Calculated properties

HSE06@PBE predicts that a sheet of δ-GaSe (P63mc) (2 layers) has an electron affinity χ of 3.66 eV. Experimentally, GaSe (phase not stated) has an electron affinity of 3.35 eV. GGA-PBE gives ScGeSbTe4 (F222) a V/N of 31.4 Å^3/atom. GGA-PBE predicts that the (11-20) ScHgGaO4 surface (R3m) (8.3 Å film) has a calculated minimum vertical band gap of 1.728 eV. r²SCAN gives MgZnSSe (P3m1) a calculated electronic band gap of 2.21 eV. WC predicts that TiNbSi4 (P21/m) has an E_f of -0.56 eV atom⁻¹. GGA-PBE gives the As_{Ge} defect (site 4 of 6) in Ge6Si (C2/m) (1 in 36) an energy of substitution of 0.38 eV. SevenNet-0 (machine-learned potential) predicts that SrSi2 (strontium disilicide) (P4132) has a V/N of 23.6 Å^3/atom. Experimentally, SrSi2 (P4132) has a volume of 23.26 Å³/atom (diffraction). GGA-PBE gives a neutral Al vacancy (site 2 of 2) in AlB2As2P (P3m1) (48-atom cell) a density of states within about 0.4 eV of the Fermi energy of 0.098 states/eV per atom. DFT-LDA gives CrVP2 (Imm2) a V/N of 12.1 Å^3/atom. GGA-PBEsol predicts that orthorhombic indium(II) sulfide has an E_f of -0.53 eV atom⁻¹. In experiments on it, the formation enthalpy is -138.1 kJ/mol (298.15 K). GGA-PBE gives a neutral Ga-on-Al antisite (next to 2 As and 2 Sb) in Ga3Al2As4Sb (Imm2) (30-atom cell) a mean outward displacement of first-shell atoms from the defect site of 0.004 Å and a greatest distance moved by any host atom of 0.015 Å. DFT-LDA predicts that defect chalcopyrite cadmium selenogallate has a V/N of 24.4 Å^3/atom. In the lab, it shows a volume of 25.28 Å³/atom (diffraction). GGA-PBE gives the (1 0 0) AuCuBi surface (P4/nmm) (6.3 Å film) a density of states within about 0.2 eV of the Fermi energy of 0.559 states/eV per atom. r²SCAN predicts that NiPtGeSi (Pmn21) (remark: doubtful: it includes the strain energy of another functional's geometry) has an E_f of -0.47 eV atom⁻¹. PET-OMat-S+D3(BJ) (machine-learned potential) predicts that the As_{S} defect in 2H-moly disulfide (under +1.5% of biaxial strain in the (0001) plane, 1 in 16) has an energy of substitution of 1.64 eV. GGA-PBEsol predicts that the (10-10) Ti2InN3 surface (P-3m1) (10.6 Å film) has a surface energy σ of 1.56 J m-2. r²SCAN gives Ni2AlBi (Pmn21) a density of states within about 0.4 eV of the Fermi energy of 0.473 states/eV per atom. PBE+D3(BJ) gives a two-dimensional structure of As4P3I3 (Cm) (1 layer) (remark: doubtful) an E_vac − E_VBM of 5.26 eV. r²SCAN predicts that PaS2 (Fm-3m) has a magnetic moment of 0.33 μB per atom. r²SCAN predicts that the (1 0 0) tetragonal rutile tin(IV) oxide surface (9.7 Å film) (remark: doubtful: it includes the strain energy of another functional's geometry) has a surface energy σ of 1.47 J m-2. PBE+D3(BJ) gives In8Te2Se5S (Pm) (remark: doubtful: the gap is so narrow that the bands may be inverted) a m_h* (harmonic average over directions) of 0.093 m₀. MACE-MPA-0 (machine-learned potential) predicts that Y3ScB8 (P6/mmm) has an E_f of -0.62 eV atom⁻¹. HSE predicts that CdMnTi2O6 (Pc) (remark: not the ground state) has a calculated largest energy gap near the Fermi level of 2.957 eV, a calculated energy gap between occupied and unoccupied states of 2.957 eV and a highest spin magnetic moment among all atomic sites of 4.150 μ_B. GGA-PBEsol predicts that MnCoSn (P63/mmc) has a density of states within about 0.2 eV of the Fermi energy of 0.771 states/eV per atom, a spin polarization ratio near the Fermi energy of -18.16 % and a highest spin magnetic moment among all atomic sites of 2.902 μ_B. DFT-LDA gives the (11-20) surface of GaAlB2N4 (P3m1) (7.2 Å film) an E_vac − E_VBM of 5.35 eV. PBE+D3(BJ) predicts that a two-dimensional structure of WSeTe (P-3m1) (1 layer) has a m_h* (harmonic average over directions) of 0.548 m₀. HSE03 gives the neutral V_{N} defect (site 6 of 6) in ZnAl6SiN8 (Pm) (32-atom cell) a calculated largest energy gap near the Fermi level of 2.358 eV, a calculated energy gap between occupied and unoccupied states of 0.887 eV, a net magnetic moment of the simulation cell (spin only) of 1 μ_B and a highest spin magnetic moment among all atomic sites of 0.080 μ_B. WC gives a two-dimensional structure of CdI2-type hafnium(IV) selenide (1 layer) a calculated minimum vertical band gap of 1.396 eV. When bulk HfSe2 (1T, P-3m1) is measured, the smallest direct gap is 2.02 eV (reflectivity). DFT-LDA gives Li3FeF6 (trilithium hexafluoroferrate) (P-31m) a unit-cell parameter a of 4.751 Å and a c-axis length of 4.761 Å. GGA-PBE gives the (1 1 0) beta-NiMn surface (8.3 Å film) a density of states within about 0.2 eV of the Fermi energy of 0.603 states/eV per atom, a spin polarization ratio near the Fermi energy of -33.62 % and a highest spin magnetic moment among all atomic sites of 3.609 μ_B. GGA-PBEsol gives Pd2GeSi (P21/m) an E_f of -0.56 eV atom⁻¹. rigid-ion Morse (force field) gives the (1 0 0) surface of ZrSiO4 (zirconium(IV) silicate) (I-4m2) (5.6 Å film) a surface energy σ of 1.71 J m-2.